Crystal & Symmetry & System & Method & Remark & Result & expt. \\
\hline
AlB2P3 & Amm2 & - & PET-OMat-S (machine-learned potential) & doubtful: it includes the strain energy of another functional's geometry & ΔE$_{f}$ 0.30 eV atom⁻¹ & - \\
β-bismuth monoiodide & - & +3.6% biaxial strain in the (100) plane & r2SCAN+D3(BJ) & - & ΔE vs. the undeformed cell 9.727 meV/atom; ⟨σ$_{∥}$⟩ (tension positive) 1.001 GPa & - \\
Sr$_{2}$MnSnO$_{6}$ & P4/mmm, #123 & - & PBEsol & not the ground state & ρ 6.054 g/cm³; mean nearest-neighbour (NN) spacing 2.078 angstrom; lattice parameter a 3.942 angstrom; lattice parameter c 7.851 angstrom; average Mn-site bond length (6 nearest neighbors) 1.930 angstrom & - \\
BN & P-6m2 & -0.8% biaxial strain in the (0001) plane & GFN1-xTB (tight binding) & - & lowest zone-center optical phonon frequency (negative if imaginary) 10.59 cm-1 & - \\
Cs$_{6}$CuAgO$_{2}$ & P-6m2, #187 & - & HSE06 & doubtful: the k-points may have missed a band edge, or a crossing of bands & calculated electronic band gap 2.29 eV & - \\
SrSnZr$_{2}$O$_{6}$ & P4/mmm, #123 & - & r2SCAN0 & - & calculated lowest direct bandgap 5.101 eV & - \\
Ho$_{2}$NiGa$_{10}$ & I4/mmm, #139 & - & PBE & - & lattice parameter a 4.278 angstrom; lattice parameter c 26.63 angstrom & - \\
Al$_{2}$AsSb & P3m1, #156 & -1% biaxial strain in the (0001) plane & PET-OMat-S (machine-learned potential) & without LO-TO splitting & highest-frequency Γ mode without LO–TO splitting 360 cm-1 & - \\
Al$_{2}$PAs & P3m1, #156 & +3.6% biaxial strain in the (0001) plane & PET-MAD-S 1.6 (machine-learned potential) & - & ΔE vs. the undeformed cell 29.16 meV/atom; ⟨σ$_{∥}$⟩ (tension positive) 5.662 GPa & - \\
rock-salt gadolinium nitride & - & -0.5% biaxial strain in the (110) plane & PBE & - & average volume per atom 15.4 Å^3/atom & unstrained GdN (Fm-3m): volume 15.62 Å³/atom (diffraction) \\
La$_{2}$MnFeO$_{6}$ & R-3, #148 & +2% uniaxial strain along [0001] & PBE & not the ground state & magnetization M 0.10 μB/atom & - \\
GaAlO$_{3}$ & R3c, #161 & -3% uniaxial strain along [0001] & GW (G0W0@PBE) & - & calculated electronic band gap 5.77 eV & GaAlO3 (alloy, R-3c): band gap 6.45 eV (film, XPS energy-loss onset) \\
actinium bromide & P6$_{3}$/m, #176 & - & PBEsol & without LO-TO splitting & highest-frequency Γ mode without LO–TO splitting 150 cm-1 & - \\
GeZnO$_{2}$ & P4mm, #99 & - & LDA & - & ΔE$_{f}$ -1.17 eV atom⁻¹ & - \\
Pd$_{2}$CoNi & P3m1, #156 & - & EAM (force field) & - & polycrystalline shear modulus in the Voigt-Reuss-Hill approximation 52.63 GPa; isotropic Young's modulus in the Voigt–Reuss–Hill (VRH) scheme 142.8 GPa; elastic stiffness constant C$_{11}$ 253.7 GPa; elastic stiffness constant C$_{12}$ 149.4 GPa; elastic stiffness constant C$_{13}$ 110.6 GPa; elastic stiffness constant C$_{33}$ 253.5 GPa & - \\
Sb2SSeI2 & Pmn21 & -1.2% uniaxial strain along [010] & MACE-MPA-0+D3(BJ) (machine-learned potential) & - & average volume per atom 30.7 Å^3/atom & - \\
K$_{2}$Sb$_{2}$Al$_{2}$O$_{7}$ & P-3m1, #164 & +1.2% shear strain between [1-100] and [0001] & PBEsol & without LO-TO splitting & highest-frequency Γ mode without LO–TO splitting 987 cm-1 & - \\
GeNbAsO$_{6}$ & P312, #149 & - & SCAN & - & harmonic mean of the directional hole effective masses 0.579 mₑ & - \\
CuZn & R-3m, #166 & +1.5% biaxial strain in the (0001) plane & PBE & doubtful & ΔE vs. the undeformed cell 4.181 meV/atom & - \\
BaCaPd$_{4}$P$_{4}$ & I4/mmm, #139 & - & PBEsol & - & DOS within ~0.2 eV of E$_{F}$ 0.324 states/eV per atom & - \\
Co$_{2}$NiSi$_{6}$ & P-3m1, #164 & +5.4% shear strain between [1-100] and [11-20] & PET-OMat-S (machine-learned potential) & - & ΔE vs. the undeformed cell 7.160 meV/atom; shear stress σ$_{s}$ 3.292 GPa & - \\
scheelite-type hafnium silicate & - & - & SevenNet-0+D3(BJ) (machine-learned potential) & without LO-TO splitting & highest-frequency Γ mode without LO–TO splitting 851 cm-1 & HfSiO4 (I41/amd): highest zone-centre phonon 1022 cm⁻¹ (powder, Raman spectroscopy) \\
WMoTe4 & P-3m1 & +1.5% biaxial strain in the (0001) plane & HSE06@PBE & - & calculated lowest direct bandgap 1.321 eV & - \\
CdZnSe$_{2}$ & P3m1, #156 & - & PET-OMAD-S+D3(BJ) (machine-learned potential) & - & bulk modulus 60 GPa & - \\